Calculated properties

vdW-DF-cx gives tetragonal V2MnNi (P4/mmm, no. 123) an average volume per atom of 11.7 A^3/atom.
revPBE gives tetragonal Hf2PbSiO8 (I-4m2, no. 119) an average volume per atom of 12.9 A^3/atom.
DFT (r2SCAN) gives monoclinic MoNbRe2 (C2/m, no. 12) an average volume per atom of 15.7 A^3/atom.
MACE-MPA-0 (machine-learned potential) gives tetragonal YNbSe4 (P-4m2, no. 115) (remark: doubtful) an E_form of -0.92 eV atom⁻¹.
DFT-PBE gives orthorhombic AsGaAlP3 (Imm2, no. 44) (with the lattice vectors of InGaAlP3) a mean nearest-neighbor separation of 2.423 Å and an avg. NN distance at the As site (4 neighbors) of 2.538 Å.
DFT-PBEsol predicts that cubic Ni4InBi (F-43m, no. 216) has a density of 10.84 g cm⁻³, a mean nearest-neighbor separation of 2.607 Å, a cell length a of 6.995 Å and a mean radius of the first coordination shell around the nickel site of 2.656 Å.
DFT-PBEsol predicts that Heusler FeCo2Ge (remark: doubtful) has an average volume per atom of 11.3 A^3/atom.
DFT-PBE gives wurtzite aluminum antimonide ((11-20) plane strained biaxially by -0.5%) (remark: doubtful) a relative permittivity ε_r (electronic contribution, averaged over directions) of 11.73 and a n_∞ (orientational average) of 3.425. In the lab, unstrained AlSb (F-43m) shows an electronic permittivity of 10.2 (optical dielectric constant). In the lab, unstrained AlSb (cubic, F-43m) shows a refractive index of 3.2 (at 5000 nm).
DFT (r2SCAN) predicts that rhombohedral silver antimony selenide (R-3m, no. 166) (remark: doubtful) has an average DOS within approximately ±0.2 eV of the Fermi level of 0.058 states/eV per atom.
DFT-PBEsol gives orthorhombic MnCoPtNi (Pmmm, no. 47) ((001) plane strained biaxially by +3%) (remark: doubtful) an average DOS within approximately ±0.2 eV of the Fermi level of 1.223 states/eV per atom, a spin polarization ratio near the Fermi energy of -11.41 %, a strain-induced change in total energy of 11.30 meV atom⁻¹ and an average in-plane stress (tensile positive) of 5.458 GPa.
DFT-PBE predicts that orthorhombic Ga2AlP3 (Cmc2_1, no. 36) (Cmc21 site ordering, fraction of unlike pairs = 56%) has an energy relative to the Cmc21 ordering with 44% unlike pairs of 0.479 meV atom⁻¹.
optB88-vdW predicts that 3R-WS2 (R3m) (-0.8% uniaxial strain along [11-20]) has a strain-induced change in total energy of 0.834 meV atom⁻¹ and an applied uniaxial stress (σ > 0 for tension) of -1.829 GPa.
vdW-DF-C09 predicts that a freestanding sheet of TiSSe (with the lattice vectors of MoSSe) has an average DOS within approximately ±0.2 eV of the Fermi level of 0.301 states/eV per atom.
vdW-DF-cx gives tetragonal Hf3ZrS8 (P-4m2, no. 115) (with the lattice vectors of Hf3TiS8) an electron effective mass of 0.46 m_e.
GLLB-SC predicts that orthorhombic tantalum pentoxide (Pmmn, no. 59) (at 6 GPa) has a calculated E_g of 4.49 eV. In the lab, Ta2O5 (phase not stated) at ambient pressure shows a band gap of 3.9 eV.
rev-vdW-DF2 predicts that trigonal GeBiSb3Te7 (P3m1, no. 156) (-0.8% axial strain in the [1-100] direction) has a cell length a of 4.303 Å, a lattice constant c of 23.74 Å, a density of 6.684 g cm⁻³, a mean nearest-neighbor separation of 3.036 Å, a distance from antimony to the closest atom in its first coordination shell of 3.019 Å and a longest Sb bond length in the first coordination shell of 3.197 Å.
DFT-PBEsol predicts that monoclinic Co2GeSi (P2_1/m, no. 11) has an E_form of -0.45 eV atom⁻¹.
DFT-PBE predicts that orthorhombic palladium monosilicide ((001) plane strained biaxially by +1.5%) has a longest Si bond length in the first coordination shell of 2.833 Å and an out-of-plane strain normal to (001) of -1.597 %.
HSE06@PBE predicts that BeZnSTe (Cm) (-1.6% biaxial strain in the (001) plane) has a calculated minimum direct band gap of 2.529 eV.
GW (G0W0@PBE) gives tetragonal B2AsSb (P-4m2, no. 115) ((001) plane strained biaxially by +1%) a calculated E_g of 1.30 eV.
DFT-PBE gives HfSi2N4 (Cc) an average volume per atom of 10.8 A^3/atom.
PBE+D4 gives RbCdF3 (Pm-3m) (on the lattice of CsCdF3) a static relative permittivity of 17.8.
PBE0@PBE predicts that moschelite (HgI) (I4/mmm) has a calculated E_g of 2.83 eV. Experimentally, it has a band gap of 2.37 eV (at 300 K, by optical absorption, on a single crystal).
HSE06@PBE predicts that hexagonal WMoTe4 (P-6m2, no. 187) (at 3 GPa) has a calculated minimum direct band gap of 1.428 eV.